DFT results

According to r2SCAN+rVV10, KAcS2 (P4/mmm) has a bulk modulus of 44 GPa.
According to r2SCAN+rVV10, monoclinic Mg3GeSbN5 (P2_1) has a bulk modulus of 140 GPa.
According to r2SCAN+U, tetragonal Ta3V5O20 (P4) has a bulk modulus of 51 GPa.
At the DFT-PBEsol level, tetragonal CuAl3 (P4/mmm) shows a bulk modulus of 100 GPa.
At the DFT-r2SCAN level, ZrW2O8 (P213) shows a bulk modulus of 100 GPa. When ZrW2O8 (P213) is measured, the bulk modulus is 104.3 GPa (0 K, resonant ultrasound).
At the DFT-r2SCAN level, cubic Cu4AgSn (F-43m) shows a bulk modulus of 124 GPa.
At the r2SCAN+U level, orthorhombic Zn2Ni11O13 (Immm) shows a bulk modulus of 209 GPa.
According to r2SCAN+rVV10, orthorhombic barium iodate (Pbcn) has a bulk modulus of 41 GPa.
At the r2SCAN+rVV10 level, rhombohedral HgIn2Te4 (R3) shows a bulk modulus of 23 GPa. In the lab, HgIn2Te4 (defect stannite, I-42m) shows a bulk modulus of 29.9 GPa (single crystal, 77 K or room temperature, ultrasonic pulse superposition).
At the r2SCAN+rVV10 level, Mg2ZnAs2 (I41/acd) shows a bulk modulus of 58 GPa.
At the DFT-r2SCAN level, triclinic Sr2Te7O16 (P1) shows a bulk modulus of 25 GPa.
According to DFT-r2SCAN, tetragonal Cr3Mn2Cu2Al3Si8 (P4/mmm) has a bulk modulus of 189 GPa.
According to DFT-r2SCAN, NaSr6Mg23 (Fm-3m) has a bulk modulus of 29 GPa.
At the DFT-r2SCAN level, orthorhombic RhCuSi (Pnma) shows a bulk modulus of 206 GPa.
At the r2SCAN+rVV10 level, lepidocrocite-type vanadium oxyhydroxide (Cmc2_1) shows a bulk modulus of 91 GPa.
According to r2SCAN+U, monoclinic Ni11O12 (C2/m) has a bulk modulus of 195 GPa.
At the DFT-r2SCAN level, Y5Ge3 (P63/mcm) shows a bulk modulus of 74 GPa.
According to r2SCAN+D4, rhombohedral GeSiAs (R-3m) has a bulk modulus of 40 GPa.
According to DFT-PBEsol, orthorhombic LaAlN2 (P2_12_12_1) has a bulk modulus of 124 GPa.
At the DFT-r2SCAN level, cubic Nb4Ga2C (Fd-3m) shows a bulk modulus of 205 GPa.
According to r2SCAN+U, monoclinic NbVO3F (Cc) has a bulk modulus of 152 GPa.
At the DFT-r2SCAN level, rhombohedral Mg3Si(BO3)2(CO3)2 (R-3) shows a bulk modulus of 146 GPa.
At the DFT-r2SCAN level, TaNbO2 (R-3m) shows a bulk modulus of 270 GPa.
According to r2SCAN+rVV10, cubic Al5Se8 (F-43m) has a bulk modulus of 61 GPa.
According to r2SCAN+rVV10, trigonal LiTlSe (P3m1) has a bulk modulus of 21 GPa.
According to r2SCAN+rVV10, monoclinic W2TeSeS2 (Pm) has a bulk modulus of 48 GPa.
At the DFT-r2SCAN level, tetragonal MgGa2SnP4 (I-4) shows a bulk modulus of 74 GPa.
At the DFT-r2SCAN level, Rb2TaSbO6 (Fm-3m) shows a bulk modulus of 185 GPa.
According to DFT-r2SCAN, rhombohedral MgBe3B2N2 (R3m) has a bulk modulus of 180 GPa.
At the r2SCAN+rVV10 level, orthorhombic MgAlSbTe (Pmn2_1) shows a bulk modulus of 46 GPa.
According to DFT-r2SCAN, rhombohedral Cu5Zn4Al (R-3m) has a bulk modulus of 136 GPa.
According to DFT-r2SCAN, HgInSbTe (P3m1) has a bulk modulus of 41 GPa.